Computed values

* rhombohedral Sr3In(BO3)3 (space group R-3, rhombohedral): HSE volume 12 Å^3/atom
* (0001) hexagonal PaZr2 surface (space group P-6m2, hexagonal): r2SCAN+rVV10 workfunction 3.4 eV
* orthorhombic Ta2Ge (space group Pnma, orthorhombic), neutral Vac_Ta: r²SCAN E_vac (least electronegative species) 2.00 eV, net magnetic moment of the vacancy supercell relative to the pristine supercell 0.00 Bohr magnetons
* MnCo5Al6 (space group Cmmm), (100) surface: r²SCAN workfunction 4.8 eV
* α-PbO2-type SnO2 (space group Pbcn): an optimally tuned hybrid with spin-orbit coupling calculated energy band gap 3.8 eV [experimental value: SnO2 (Pbcn): band gap 3.74 eV (film, optical transmission)]
* orthorhombic CaAu2 (space group Imma, orthorhombic), compare: elements: RPBE RPBE equilibrium volume 23.97 Å^3/atom, RPBE formation energy -0.723 eV/atom [experimental value: volume 21.88 Å³/atom (diffraction)]
* tetragonal Pd5TlAs (space group P4/mmm, tetragonal): r²SCAN modulus of elasticity in shear 52 GPa, Young's modulus 141 GPa
* tetragonal Sc2ZrOs2Cd (space group P4/mmm, tetragonal): r²SCAN formation enthalpy -0.5 eV/atom
* triclinic Ag16Cd7Ge8IrTe8Se24 (space group P1, triclinic): r2SCAN+rVV10 (remark: the magnetic order is undecided) maximum local magnetic moment 0.39 Bohr magnetons, saturation magnetization 0.00 T, energy of the lowest non-ferromagnetic order relative to the ferromagnetic state -4 meV per magnetic atom
* tetragonal CuAlSiSe4 (space group I-4, tetragonal): HSE calculated Eg (direct) 3.16 eV, calculated E_gap with SO coupling 2.99 eV
* AlSb(BO3)2 (space group C2), (11-1) surface: r²SCAN E_surf 0.8 J m⁻²
* NiPd2 (space group I4/mmm): r²SCAN volume 14 Å^3/atom